DFT results

HSE06@PBE run on BiSbS₃, nanosheet, uniaxial ΔL/L_0 = -0.75% along the in-plane direction orthogonal to a shortest lattice vector (remark: doubtful) finished: E_vac − E_VBM = 6.3 eV
DFT (PBEsol) run on Mg (Im-3m) (remark: doubtful: it includes the strain energy of another functional's geometry) finished: total energy relative to the hexagonal close-packed (A3) phase = 30.87 meV per atom
r²SCAN+rVV10 run on trigonal SbI₃ (remark: doubtful: it includes the strain energy of another functional's geometry) finished: E_f = -0.7 eV atom⁻¹ [measured: formation enthalpy = -96 kJ/mol (298 K)]
AM05 run on rocksalt CrN (Fm-3m) (remark: not the ground state; doubtful) finished: V/N = 8 Å^3/atom [measured: volume = 8.92 Å³/atom (diffraction)]
GW (G0W0@PBE) run on wurtzite GaP, under uniaxial strain of -2.4% in the [0001] direction finished: calculated direct gap E_g,dir = 1.752 eV [measured: GaP (P63mc): band gap = 2.19 eV (nanostructure, film, 10 K, photoluminescence excitation)]
GFN1-xTB (tight binding) run on CdPb₃Se₂Te₂ (R3m), under +0.75% shear between [11-20] and [1-100] finished: strain energy per atom = 0.142 meV per atom, shear stress τ = 0.212 GPa
rev-vdW-DF2 run on Sn₈S₂Se₅Te (Pm) finished: mean first-shell distance at the Sn site = 2.789 Å
rev-vdW-DF2 run on VPtGeSi (Pm) finished: V/N = 15 Å^3/atom
r2SCAN meta-GGA run on PbSi₉ (I-4), under +5.4% shear between [110] and [001] finished: strain energy per atom = 14.33 meV per atom, shear stress τ = 3.937 GPa
DFT (PBEsol) run on Hf₆BSnSi (P-6), lattice parameters set to Ti₆BSnSi values finished: average nearest-neighbor distance = 2.506 Å, mean first-shell distance at the Hf site = 2.764 Å
MACE-MPA-0 (machine-learned potential) run on Zn₃HgSe₄ (Cm) finished: E_f = -0.6 eV atom⁻¹
DFT (PBEsol) run on α-Ti finished: (ρλ)_c = 9.692 10⁻¹⁶ Ω m²
DFT (PBE) run on InGa3P4 (R3m), +1.6% biaxial strain in the (11-20) plane finished: hole effective mass (harmonic mean over directions) = 0.213 m0
MACE-MPA-0 (machine-learned potential) run on Te₂SiO₆ (P2₁/c) finished: bulk elastic modulus = 39 GPa
DFT (PBE) run on Al₅Cu₅Fe₂Y (Cm) finished: largest on-site spin moment = 1.920 μB
DFT (PBEsol) run on zinc-blende InP (F-43m) finished: bulk elastic modulus = 67 GPa [measured: bulk modulus = 72.9 GPa]
DFT (PBE) run on fcc Mo finished: V/N = 16 Å^3/atom [measured: Mo (Im-3m): volume = 15.57 Å³/atom (diffraction)]
DFT (PBE) run on Zr₃HfO₈ (Pmmm) finished: m_e* = 0.85 m0
PET-OMAD-S (machine-learned potential) run on Ba2TiSnO6 (P4/mmm), -1% biaxial strain in the (001) plane finished: strain energy per atom = 2.708 meV per atom, mean in-plane normal stress in the tension-positive convention = -3.337 GPa
HSE06 hybrid DFT run on Hf₂SSe₃, nanosheet finished: E_vac − E_VBM = 6.3 eV
DFT (PBE) run on CdPb₃S₂Te₂ (P4/mmm) finished: unit-cell parameter a = 4.363 Å, c-axis lattice parameter = 12.61 Å, density ρ = 7.286 g cm⁻³, average nearest-neighbor distance = 3.083 Å
rigid-ion Morse (force field) run on SiZrO4 (I-4m2), -1.2% biaxial strain in the (001) plane (remark: doubtful: it relaxed to a cell whose proportions differ from the given one's by over 8%) finished: min. optical phonon freq. at Γ (imag. as negative) = -154.7 cm-1
DFT (PBE) run on Zr₂NC (R-3m) finished: calculated E_g = 0.0 eV
DFT-LDA run on CdO (P4/nmm) (remark: doubtful) finished: density of states N(E) averaged over approximately E_F ± 0.2 eV = 0.148 states/eV per atom